DFT results

In experiments on Sc2MgS4 (Fd-3m), the band gap is 3.0 eV (powder, 300 K, optical). Calculations on spinel Sc<sub>2</sub>MgS<sub>4</sub> with PBEsol yield a theoretical band-gap energy of 1.45 eV.
Calculations on GeSb<sub>2</sub>Se<sub>2</sub>Te<sub>2</sub> (R3m) with LDA yield a frequency of the lowest Γ-point optical mode (negative values denote imaginary frequencies) of 46.81 1/cm.
With optB88-vdW, we obtain for a 2D form of boron nitride (BN) (Fmm2) (1 layer thick) (remark: doubtful: it includes the strain energy of another functional's geometry) an enthalpy of formation of -1.48 eV per atom.
Calculations on In<sub>3</sub>GaP<sub>4</sub> (P-43m) with GLLB-SC yield a direction-averaged hole mass m<sub>h</sub> (harmonic mean) of 0.208 mₑ.
With PBEsol, we obtain for Ir<sub>2</sub>PtPdSi<sub>4</sub> (Pm) an a of 5.438 Å, a unit-cell parameter b of 3.520 Å, a cell parameter along the c axis of 6.033 Å, a density of 11.48 g cm⁻³, an average distance from each atom to its closest neighbor of 2.408 Å and an average distance between Pd and its 10 nearest neighbours of 2.664 Å.
Calculations on the TiRhCoAl (110) surface (P4mm) (8.5 Å thick film) with PBEsol (remark: doubtful) yield a DOS near E<sub>F</sub> (about ±0.2 eV) of 0.351 states/eV per atom.
With r²SCAN, we obtain for the SrCu<sub>2</sub>Sb<sub>2</sub> (110) surface (P4/nmm) (9.0 Å thick film) an E<sub>surf</sub> of 0.66 J m-2.
Calculations on a (10-10)-cut slab of Sc<sub>2</sub>AlN<sub>3</sub> (film thickness ~8 Å, {211}-oriented with respect to the parent cubic axes, Lu in place of the outermost Sc) with r2SCAN+rVV10 yield a valence band maximum below the vacuum level of 3.56 eV.
Calculations on Li<sub>3</sub>Ag<sub>2</sub> (P4/mmm) with PBEsol yield an enthalpy of formation of -0.15 eV per atom.
With PBEsol, we obtain for a neutral Cr antisite on the Ti site in TiCrC<sub>2</sub> (R-3m) (28-atom cell, chemical potentials of the pure elements) (remark: doubtful) a formation enthalpy of 2.32 eV.
Experiment gives YTaO4 (P2/c) a formation enthalpy of -2067 kJ/mol (M' monoclinic, powder, 298 K, oxide melt solution calorimetry with literature oxide enthalpies). With PBE, we obtain for M'-yttrium tantalate (P2/c) (remark: doubtful: it includes the strain energy of another functional's geometry) an enthalpy of formation of -3.26 eV per atom.
With PBEsol, we obtain for the SnSiO<sub>4</sub> (010) surface (P2<sub>1</sub>/c) (9.1 Å thick film) an average distance from each atom to its closest neighbor of 1.787 Å, a geometric slab thickness excluding atomic radii of 8.746 Å and a smallest interatomic separation of 1.679 Å.
Calculations on TiCrO<sub>4</sub> (Cmmm) with PBEsol yield an a of 6.375 Å, a unit-cell parameter b of 6.404 Å, a cell parameter along the c axis of 2.904 Å, a density of 4.591 g cm⁻³, an average distance from each atom to its closest neighbor of 1.906 Å and a smallest interatomic separation of 1.892 Å.
With HSE06, we obtain for a 2D form of W<sub>3</sub>MoS<sub>8</sub> (Cm) (2-layer) (remark: doubtful) a conduction band minimum below the vacuum level of 3.73 eV.
With rSCAN, we obtain for a 2D form of Mo<sub>3</sub>WTe<sub>8</sub> a WF of 4.65 eV.
Calculations on the CaMg<sub>2</sub> (10-10) surface (P6<sub>3</sub>/mmc) (5.4 Å thick film) with PBE (remark: doubtful: it includes the strain energy of another functional's geometry) yield an E<sub>surf</sub> of 0.64 J m-2.
In experiments on the (111) surface of Cu2O (Pn-3m), the ionisation energy is 5.78 eV ((111) face, 90 K, 6 eV laser photoemission). With PBE, we obtain for a (111) slab of cuprous oxide (Cu<sub>2</sub>O) (Pn-3m) (4.9 Å thick film) a valence band maximum below the vacuum level of 5.17 eV.
Calculations on Al3GaP4 (Pm) with GFN1-xTB (tight binding) yield a Hill-averaged shear modulus G<sub>H</sub> of 36.48 GPa, a Young's modulus E in the Hill approximation of 91.76 GPa, a Poisson's ratio from the Hill-averaged bulk and shear moduli of 0.258, a calculated Vickers hardness (empirical relation) of 5.509 GPa, an isotropic aggregate V<sub>P</sub> of 6.518 km/s and a transverse wave speed c<sub>T</sub> in a polycrystalline solid of 3.725 km/s.
Calculations on a 2D form of SiSSe (P3m1) (1 layer thick) with PBE+D3(BJ) yield an energy of cleavage of 0.37 J m-2.
Calculations on the β-tin nitride (0001) surface (3.4 Å thick film) with BLYP (remark: doubtful: it includes the strain energy of another functional's geometry) yield an E<sub>surf</sub> of 0.75 J m-2.
Calculations on the MoReS<sub>2</sub>Te<sub>2</sub> (110) surface (Imm2) (5.0 Å thick film) with PBEsol yield a DOS near E<sub>F</sub> (about ±0.2 eV) of 0.472 states/eV per atom.
Calculations on the orthorhombic platinum silicide (100) surface (5.6 Å thick film) with PET-OMat-S (machine-learned potential) yield an E<sub>surf</sub> of 1.30 J m-2.
With PBE, we obtain for LaYAl<sub>2</sub>O<sub>6</sub> (R32) an enthalpy of formation of -3.26 eV per atom.
With HSE06@PBE, we obtain for BiSbS<sub>3</sub> (Cm) a theoretical band-gap energy of 1.52 eV.